As measured, OsSi (P213) has a volume of 13.22 Å³/atom (diffraction). According to r²SCAN+rVV10, cubic OsSi (osmium monosilicide) [F-43m] has a V/N of 18.9 Å^3/atom.
As measured, InP (cubic -43m, F-43m) has a density of 4787 kg/m³, or 4.787 g/cm³. According to DFT-r2SCAN, NaCl-type indium phosphide has a density ρ of 5.83 g/cm3, a ΔE vs. competing phases of 280 meV per atom and an electronic DOS g(E_F) of 0.56 per eV per atom.